Task: estimate the DFT (PBE) result for the (110) facet of zinc-blende cadmium oxide (10.9 Å film).
Answer: average nearest-neighbor distance ⟨d$_{NN}$⟩ 2.169 Å, separation of the film's two opposite outermost atomic planes 9.083 Å and shortest interatomic distance d$_{min}$ 2.092 Å

Q: What does r2SCAN meta-GGA give for neutral Nb$_{\mathrm{Ti}}$ in TiNbMoSi$_6$ in P2, no. 3 (36-atom cell)?
A: The density of states N(E) averaged over approximately E$_F$ ± 0.4 eV is 0.305 states/eV per atom.

Task: estimate the PET-OMat-S (machine-learned potential) result for the (001) facet of zirconium disilicide in Cmcm, no. 63 (7.3 Å film).
Answer: surface energy γ 1.5 J/m^2

Q: What does DFT (PBE) give for the (010) facet of orthorhombic palladium monosilicide (3.4 Å film) (remark: doubtful: it includes the strain energy of another functional's geometry)?
A: The surface energy γ is 1.4 J/m^2.

Q: What does HSE06 hybrid DFT give for the (11-20) surface of Pb3Sn2SSe4 in R3m (4.2 Å film)?
A: The calculated smallest valence-to-conduction band gap at the same k-point is 1.894 eV.

Q: What does r2SCAN meta-GGA give for LiCaP in P31m, no. 157?
A: The a-axis lattice constant is 6.984 Å and the lattice parameter c is 4.139 Å.

Task: estimate the r²SCAN+D3(BJ) result for a two-dimensional structure of rhombohedral bismuth telluride in R$\bar{3}$m, no. 166 (2 layers).
Answer: conduction-band effective mass 0.10 mₑ

Task: estimate the DFT (PBE) result for Na$_2$LiCo$_3$O$_6$ in C2/m, no. 12 (remark: doubtful).
Answer: ε$_∞$ (isotropic average) 8.018 and orientationally averaged refractive index in the long-wavelength limit 2.832

Task: estimate the PBE0 result for Sc$_2$Ge$_2$SeS$_4$ in P3m1, no. 156 (remark: doubtful: it includes the strain energy of another functional's geometry).
Answer: mixing energy relative to Sc$_2$Ge$_2$Se$_5$ and Sc$_2$Ge$_2$S$_5$ in the P$\bar{3}$m1 structure 19.09 meV per atom

Q: What does r2SCAN meta-GGA give for the (11$\bar{2}$0) facet of alpha-sodium ferrite in R$\bar{3}$m, no. 166 (9.2 Å film) (remark: not the ground state)?
A: The calculated electronic band gap is 0.6 eV.

Task: estimate the DFT (PBEsol) result for MgCdZn4O5Cl in P1 (close pair).
Answer: a-axis lattice constant 6.466 Å, b lattice parameter 6.459 Å, lattice parameter c 9.133 Å and closest separation of the Cl atom pair 3.291 Å

Task: estimate the PET-OMat-S (machine-learned potential) result for beta-cobalt.
Answer: atomic volume 11 A^3/atom
As measured, it has a volume of 11.17 Å³/atom (diffraction).

Q: What does DFT (PBE) give for a (100) slab of Pt$_3$Au$_2$Cu (about 9 Å thick (on the ordered crystal's own axes), with Ni for the outermost Au)?
A: The electron spin polarization in an energy window around E$_F$ is -44.91 % and the largest local spin magnetic moment μ$_{spin}$ is 0.888 Bohr magnetons.

Task: estimate the PBE+D3(BJ) result for P substituting for S in ZrSnSSe3 in P3m1 (1 in 4).
Answer: a-axis lattice constant 3.758 Å, lattice parameter c 11.66 Å, mean distance between the dopant and its 3 nearest neighbours 2.574 Å and ΔV$_{atom}$/V$_{atom}$ -2.129 %

Task: estimate the DFT (PBE) result for the (100) surface of ε-Cu3Sn in Pmmn (6.4 Å film).
Answer: workfunction 4.4 eV

Task: estimate the DFT-LDA result for ordered CsHgSbSe$_{0.5}$S$_{2.5}$ in Cm, no. 8.
Answer: theoretical density 5.688 g/cm3, average nearest-neighbor distance ⟨d$_{NN}$⟩ 2.662 Å, a-axis lattice constant 14.99 Å, b lattice parameter 4.085 Å, lattice parameter c 10.96 Å and conventional-cell β 90.36 degrees